Ge₂SSe (space group P2₁/m, #11), two-dimensional (2D) nanosheet, 4-layer stack by LDA -> calculated smallest direct gap 1.042 eV [expt.: bulk Ge2SSe (alloy, Pnma): smallest direct gap = 1.38 eV (polarised absorption and photoreflectance)]
Nowotny–Juza lithium zinc phosphide, (110) surface, 10.2 Å thick film by PBE0@PBE -> calculated smallest direct gap 2.791 eV
Ga₂SSe (space group P3m1, #156), two-dimensional (2D) nanosheet, 2-layer stack by GLLB-SC -> calculated smallest direct gap 3.072 eV
ilmenite cadmium metastannate (space group R3̄, #148) by r2SCAN+D3(BJ) -> calculated smallest direct gap 1.899 eV [expt.: band gap = 3.07 eV (ilmenite)]
LiO4I (space group I41/a), sheet, 3 layers by PBE0@PBE -> calculated smallest direct gap 4.776 eV
HfSnS2Se2 (space group Pm), sheet, 1 layer by HSE06 -> calculated smallest direct gap 1.184 eV
marcasite-type ruthenium diarsenide by HSE03 -> calculated smallest direct gap 1.286 eV
MoSSe (space group P3̄m1, #164), two-dimensional (2D) nanosheet, 1 ML by PBEsol -> calculated smallest direct gap 1.707 eV
t-zirconia, (100) surface, 5.4 Å thick film by PBE0@PBE -> calculated smallest direct gap 5.261 eV [expt.: ZrO2 (tetragonal, P42/nmc): smallest direct gap = 5.87 eV (film, nanostructure, 5 nm layers in Al2O3 nanolaminate, Al2O3 absorption subtracted, optical transmission and reflection)]
CdSb₂ (space group Pna2₁, #33), (100) surface, 11.3 Å thick film by r2SCAN -> calculated smallest direct gap 1.169 eV
NaBiSSe (space group Pmn21) by PBE+D3(BJ) -> calculated smallest direct gap 0.976 eV
MgTe, (10-10) film, about 7 Å thick, with S for the outermost Te by PBEsol+D4 -> calculated smallest direct gap 1.434 eV
indium oxide (space group C2/c, #15), (001) surface, 10.6 Å thick film by r2SCAN -> calculated smallest direct gap 1.837 eV [expt.: bulk In2O3 (bixbyite, Ia-3): band gap = 2.9 eV]
CsCl, (001) film, about 14 Å thick by HSE06 -> calculated smallest direct gap 5.855 eV
Bi2TeSe2 (space group C2/m), sheet, 2 layers by HSE06 -> calculated smallest direct gap 0.907 eV [expt.: bulk Bi2TeSe2 (alloy, R-3m): band gap = 0.25 eV (ARPES at 10-80 K)]
alpha-cristobalite SiO2 (space group P41212), (001) surface, 7.1 Å film by HSE06@PBE -> calculated smallest direct gap 5.444 eV [expt.: bulk SiO2 (P42/mnm): optical gap = 8.75 eV (single crystal, 290 K, optical absorption threshold)]
CdO (space group F-43m), (110) surface, 10.9 Å film by HSE06 -> calculated smallest direct gap 1.507 eV [expt.: bulk CdO (Fm-3m): smallest direct gap = 2.35 eV (295 K)]
aluminum tantalate (space group C2/m, #12), (100) surface, 11.6 Å thick film by HSE06@PBE -> calculated smallest direct gap 5.944 eV
SnSi5 (space group Imm2), (010) surface, 5.9 Å film, hydrogen-capped by PBEsol -> calculated smallest direct gap 1.042 eV
B1 lead telluride, (001) surface, 13.1 Å thick film by HSE06@PBE -> calculated smallest direct gap 1.549 eV [expt.: bulk PbTe (rocksalt, Fm-3m): smallest direct gap = 0.32 eV (300 K, direct)]
GeSi₇ (space group Cmm2, #35), (010) surface, 9.5 Å slab, dangling bonds saturated with H by GLLB-SC -> calculated smallest direct gap 1.535 eV
HfO2, (001) film, about 13 Å thick by HSE06@PBE -> calculated smallest direct gap 5.542 eV
I-copper tungsten sulfide by rev-vdW-DF2 -> calculated smallest direct gap 1.750 eV
anti-K2NiF4-type Ca₄OP₂, (100) surface, 4.5 Å thick film by PBEsol0 -> calculated smallest direct gap 2.315 eV